Calculated properties

Compound & Symmetry & Case & Method & Cell volume per atom [A^3/atom] & expt. \\
\hline
alpha-titanium & - & - & DFT-PBE & 17.4 & volume = 17.66 Å³/atom (diffraction) \\
K1 La1 O6 Ti2 & No. 38 & - & PW91 & 12.2 & - \\
Fe1 La2 S6 Ti1 & No. 225 & P = 3 GPa & DFT-PBEsol & 18.2 & - \\
Mo1 S3 Te1 W1 & No. 11 & - & r2SCAN+rVV10 & 20.2 & - \\
trigonal tellurium & No. 152 & -1.5% equibiaxial strain in (10-10) & DFT (LDA) & 30.7 & unstrained Te (P3221): volume = 33.77 Å³/atom (diffraction) \\
Mg1 O2 Zn1 & No. 156 & +0.5% equibiaxial strain in (0001) & PET-OMat-S (machine-learned potential) & 12.4 & - \\
C3 Nb4 Zr2 & No. 164 & - & DFT-PBE & 15.1 & - \\
cubic STO & - & - & DFT-PBE & 12.2 & volume = 11.85 Å³/atom (diffraction) \\
hafnium orthosilicate & No. 123 & - & DFT-r2SCAN & 9.3 & HfSiO4 (I41/amd): volume = 10.73 Å³/atom (diffraction) \\
Cu1 O2 Zn1 & No. 187 & - & DFT-PBE & 11.4 & - \\
Hf2 O8 Ti1 Zr1 & No. 10 & under uniaxial strain of +1.5% in the [001] direction & SevenNet-0+D3(BJ) (machine-learned potential) & 12.2 & - \\
N2 Ta1 V1 & No. 174 & - & MACE-MPA-0 (machine-learned potential) & 10.0 & - \\